First-principles data

Within SOGGA, calcium nitride hydride (R3m, #160) is found to have a volume of 15.9 Å³/atom. Measurements on Ca2NH (Fd-3m) find a volume of 16.28 Å³/atom (293 K, diffraction).
Cd₂Pb₂S₃Te (Pm, #6) ([010] axis strained uniaxially by +4.5%) was studied in r²SCAN+SOC, where its volume equals 30.7 Å³/atom.
AlZr₆N (R3̄, #148) was studied in MACE-MPA-0 (machine-learned potential), where its elastic constant C44 equals 33.58 GPa, its Poisson's ratio (Hill average) equals 0.355, its longitudinal speed of sound in a polycrystal equals 4.856 km/s, its transverse speed of sound in a polycrystal equals 2.299 km/s and its elastic Debye temperature equals 285.4 K.
Within WC, IrCsTe₂ (R3̄m, #166) (uniaxial [0001] strain of +2.25%, laterally clamped) is found to have a calculated smallest direct gap of 0.905 eV.
Ca₂SeH₂ (I4/mmm, #139) was studied in DFT (LDA), where its lowest optical phonon at the zone centre (negative if imaginary) equals 134.1 cm⁻¹.
Within DFT (PBEsol), tetragonal barium peroxide ([100] axis strained uniaxially by -1%) is found to have a calculated band gap of 2.09 eV.
VMn₂O₄ (C2/m, #12) (in the Zn₂VO₄ lattice) was studied in DFT (PBEsol) (remark: without LO-TO splitting), where its highest zone-center phonon frequency equals 680 cm-1.
Within r²SCAN+rVV10, Mn3CoB2 (Fmm2) is found to have a calculated band gap of 0.00 eV.
Within SevenNet-0 (machine-learned potential), HgMgO₂ (R3̄m, #166) is found to have a bulk modulus of 98 GPa.
Au₂MgCa (P4/mmm, #123) was studied in optB88-vdW, where its density of states within about 0.4 eV of the Fermi level equals 0.400 states/eV per atom.
NiGeF₆ (R3̄, #148) was studied in hybrid DFT (HSE06), where its net magnetic moment equals 0.25 μB/atom.
cubic titanium disulfide was studied in DFT (PBEsol), where its formation energy equals -1.35 eV/atom. As measured, TiS2 (A (low-temperature solid), P-3m1) has a formation enthalpy of -407.1 kJ/mol (298 K).